Simulation summary

Calculations on the Mn₂Sb(100) surface (#129) (film thickness 3.9 Å) with GGA-PBE (remark: not the ground state; doubtful: it includes the strain energy of another functional's geometry) yield an E_surf of 0.86 J m⁻².

With PET-OMat-S (machine-learned potential), we obtain for Pd_Cu in Al₆CuAg (#47) (1 out of 4) a substitution energy E_sub of -1.29 eV.

With GGA-PBEsol, we obtain for the IrGe(001) surface (#62) (film thickness 12.5 Å) an E_surf of 1.72 J m⁻².

With DFT-LDA, we obtain for the Ge₄Si₃C(11-20) surface (#160) (film thickness 3.7 Å) an E_vac − E_CBM of 4.28 eV.

Calculations on a sheet of NiBr2 (R-3m) (2 layers) with HSE03 yield a magnetic moment per atom of 0.67 μB per atom.

Calculations on a two-dimensional (2D) nanosheet of In₂SeS (#160) (layer count 2) with BLYP+D3(BJ) (remark: doubtful) yield an ionization potential (IP) of 5.74 eV.

With r²SCAN, we obtain for Fe_Ti (site 1 of 2) in Ti₂SrBaO₆ (#25) (1 out of 8) (remark: doubtful: the run may have ended in a false, metastable or unconverged electronic or spin state) a lattice parameter along the a axis of 3.935 Å, a b lattice parameter of 5.579 Å, a c-axis lattice parameter of 5.590 Å, an average distance from the impurity site to the 6 nearest atoms of 1.931 Å and a relative change in volume per atom of -1.542 %.

With AM05, we obtain for O_C (next to 2 Nb and 4 Ta) in NbTaCN (#6) (x_O = 25%) a density of states within about 0.4 eV of the Fermi energy of 0.348 states/eV per atom.

Calculations on NbTa₂Sb (#40) with GGA-PBE yield a density of states within about 0.4 eV of the Fermi energy of 0.512 states/eV per atom and a ΔH_mix relative to Nb₃Sb (Pm-3n) and Ta₃Sb (Pm-3n) of -0.062 meV per atom.

With DFT-LDA, we obtain for the matlockite PbFCl(100) surface (film thickness 10.0 Å) an E_surf of 0.48 J m⁻².

With EAM (force field), we obtain for the Al₃Ni(11-20) surface (#166) (film thickness 5.7 Å) an E_surf of 1.31 J m⁻².

Experiment gives bulk CdTe (sphalerite, F-43m) a band gap of 1.5 eV (at Γ). Calculations on the (110) surface of zinc-blende CdTe (F-43m) (9.4 Å film) with GGA-PBE yield a computed band-gap energy of 1.37 eV.

Calculations on the Ti₃GaBe₂(10-10) surface (#164) (film thickness 14.6 Å) with GGA-PBE yield a density of states within about 0.2 eV of the Fermi energy of 0.988 states/eV per atom.

Experimentally, Fe2BaAs2 (122-type iron arsenide, I4/mmm) has a work function of 1.8 eV ((001) face, photoemission spectroscopy). With GGA-PBEsol, we obtain for the tetragonal Fe₂BaAs₂(100) surface (film thickness 7.8 Å) (remark: doubtful) a work function of 3.10 eV.

With GGA-PBE, we obtain for SnZr₂SrBa₂O₉ (#65) a lattice parameter along the a axis of 5.921 Å, a b lattice parameter of 17.72 Å and a c-axis lattice parameter of 4.204 Å.

Calculations on the (11-20) surface of Ga3AlAs4 (P3m1) (6.1 Å film) with PBE0@PBE yield an E_vac − E_CBM of 3.93 eV.

Calculations on Ru_Ta in TaCrO₄ (#65) (1 out of 4) with PW91 (remark: doubtful: it includes the strain energy of another functional's geometry) yield a substitution energy E_sub of 5.58 eV.

With r2SCAN+D3(BJ)-ATM, we obtain for Sb_Te (site 3 of 3) in La₄S₃Te₃ (#8) (1 out of 9) a total spin moment ms of the cell of 1 μB and a maximum atom-resolved spin moment of 0.400 μB.

With PET-OMAD-S (machine-learned potential), we obtain for Pd₃Sb₂Se₂ (#12) an E_form of -0.36 eV atom⁻¹.

Calculations on the Cs₂SeBr₆(111) surface (#225) (film thickness 12.3 Å) with DFT-LDA yield an ionization potential (IP) of 6.35 eV.

Calculations on the TiHfN₂(10-10) surface (#164) (film thickness 7.9 Å) with GGA-PBEsol yield an E_surf of 1.89 J m⁻².

Calculations on the rock salt InN(001) surface (film thickness 18.6 Å) with DFT-LDA yield an E_surf of 1.04 J m⁻².

In the lab, bulk MgSiO3 (enstatite, Pbca) shows a band gap of 8.8 eV (300 K, normal-incidence specular reflectance). Calculations on the MgSiO₃(100) surface (#12) (film thickness 10.4 Å) with HSE06@PBE yield a computed band-gap energy of 4.85 eV.

With GGA-PBEsol, we obtain for the Si₂GeSn(11-20) surface (#160) (slab thickness 4.1 Å, H-passivated) an E_vac − E_CBM of 2.97 eV.

Calculations on neutral V_W (site 1 of 4) in W₄S₇Se (#156) (48-atom supercell) with GGA-PBE (remark: doubtful) yield a total spin moment ms of the cell of 0.000 μB.

With GGA-PBE, we obtain for a sheet of Sb3Ga3Se6TeS2 (remark: doubtful) an E_vac − E_CBM of 4.44 eV.

In the lab, HfSiO4 (amorphous) shows a band gap of 6.0 eV. Calculations on HfSiO4 (I41/amd) with HSE06+D3(BJ)-ATM yield a computed largest eigenvalue gap in the neighborhood of the Fermi level of 7.113 eV and a computed ε(lowest unoccupied) − ε(highest occupied) of 7.113 eV.

With GGA-PBEsol, we obtain for Pb₃SnSi₄C₅Ge₃ (#6) an average volume per atom of 17.8 Å³/atom.

Calculations on a two-dimensional (2D) nanosheet of alpha-MgCl₂ (layer count 4) with DFT-LDA yield an E_vac − E_CBM of 2.86 eV.

With DFT-LDA, we obtain for a two-dimensional (2D) nanosheet of SnHfS₃Se (#8) (1 layer thick) (remark: doubtful) a work function of 6.40 eV.

Calculations on the (10-10) surface of L11 NiCu (R-3m) (5.0 Å film) with GGA-PBEsol yield an E_surf of 2.35 J m⁻².

Calculations on InScN₂ (#12) with PET-OMat-S (machine-learned potential) yield an E_form of -0.81 eV atom⁻¹.